Computed values

* tetragonal WO$_3$ in P4/nmm, neutral interstitial hydrogen ($\mathrm{H_{i}}$), periodic cell with 32 atoms: DFT-PBE (remark: doubtful) maximum spin magnetic moment on a single atom 0.379 μB
* rutile (TiO$_2$), phosphorus on the oxygen site ($\mathrm{P_{O}}$), 1/16 substitution: DFT-PBEsol maximum spin magnetic moment on a single atom 0.342 μB
* L12 MnPt3 in Pm-3m, (111) surface, 15.6 Å film: DFT-PBEsol maximum spin magnetic moment on a single atom 3.914 μB
* MnZnCl$_4$, 2D sheet: DFT-r2SCAN maximum spin magnetic moment on a single atom 4.444 μB
* rock-salt MgS in Fm-3m, neutral Mg vacancy, 54-atom cell: PBE+D3(BJ) maximum spin magnetic moment on a single atom 0.002 μB
* Zr2VWS8, two-dimensional structure: DFT-PBEsol (remark: not the ground state; doubtful) maximum spin magnetic moment on a single atom 0.949 μB
* rock-salt NaF, neutral interstitial hydrogen ($\mathrm{H_{i}}$), periodic cell with 32 atoms: DFT-PBEsol (remark: doubtful) maximum spin magnetic moment on a single atom 0.345 μB
* CeAsS in P4/nmm, Se substituting for S, 25% Se: DFT (LDA) maximum spin magnetic moment on a single atom 0.583 μB
* double perovskite Sr$_2$NiWO$_6$ in I4/m: DFT-HSE06 (remark: not the ground state) maximum spin magnetic moment on a single atom 1.737 μB; vs measured: ordered moment 1.9 μB (tetragonal B-site ordered double perovskite, for Ni, 1.5 K, neutron powder diffraction)
* KRbSn2O3 in R-3m, neutral Sn vacancy, 28-atom cell: DFT-PBE maximum spin magnetic moment on a single atom 0.000 μB
* trigonal GaAlB$_4$N$_6$ in P3m1, neutral nitrogen vacancy ($\mathrm{V_{N}}$) (site 3 of 6), periodic cell with 48 atoms: DFT-PBE maximum spin magnetic moment on a single atom 0.111 μB
* BiI3-type VBr$_3$, 2D sheet, thickness of 2 layers: DFT-HSE06 maximum spin magnetic moment on a single atom 1.909 μB
* H2CrO2 in Cmc21: vdW-DF-cx (remark: not the ground state) maximum spin magnetic moment on a single atom 3.630 μB
* Sr2NiTeO6 in I4/m: DFT-r2SCAN maximum spin magnetic moment on a single atom 1.691 μB
* hexagonal Tl$_2$VCS (11-20) surface in P-6m2, thickness t = 3.5 Å: DFT-PBEsol maximum spin magnetic moment on a single atom 0.789 μB
* rhombohedral TiAl$_2$GaO$_6$ in R3: DFT-r2SCAN maximum spin magnetic moment on a single atom 0.900 μB